[r²SCAN] monoclinic Au4 Cu2 Li2 Zn1 [No. 12]: volume = 15 Å³/atom
[MEAM (force field)] tetragonal Mg5 Y1 [No. 123] (remark: doubtful: it relaxed to a cell whose proportions differ from the given one's by over 8%): volume = 24 Å³/atom
[AM05] monoclinic Mg2 O8 V2 Zn1 [No. 12]: volume = 11 Å³/atom
[GGA-PBEsol] rhombohedral Mo4 V1 W8 [No. 166]: volume = 15 Å³/atom
[r²SCAN] tetragonal Ba2 Ca2 O1 P2 [No. 139]: volume = 26 Å³/atom
[GGA-PBEsol] orthorhombic Mg1 Se2 Zn1 [No. 26]: volume = 24 Å³/atom
[SevenNet-0 (machine-learned potential)] AlB2-type MgB2 [No. 191]: volume = 10 Å³/atom; vs experimental value: volume 9.68 Å³/atom (diffraction)
[MACE-MPA-0 (machine-learned potential)] monoclinic In1 Sn1 Sr2 [No. 11]: volume = 36 Å³/atom
[GGA-PBEsol] tetragonal Ag2 Pd1 Sc3 [No. 123]: volume = 19 Å³/atom
[CHGNet 0.3.0 (machine-learned potential)] hexagonal Co3 Ni3 Pt1 [No. 176]: volume = 12 Å³/atom
[r²SCAN] orthorhombic Bi1 Cl1 Se1 [No. 62]: volume = 29 Å³/atom
[r2SCAN+D4] monoclinic Cd2 Mg1 S5 Zn2 [No. 8]: volume = 22 Å³/atom
[r2SCAN+rVV10] CaYSeS [R3m]: volume = 23 Å³/atom
[GGA-PBEsol] trigonal Ba1 Co1 O6 Os1 [No. 149]: volume = 14 Å³/atom
[GGA-PBEsol] BaSr3Ge2As4 [P21]: volume = 28 Å³/atom
[MACE-MPA-0+D3(BJ) (machine-learned potential)] orthorhombic Bi1 Ga1 O3 [No. 26]: volume = 13 Å³/atom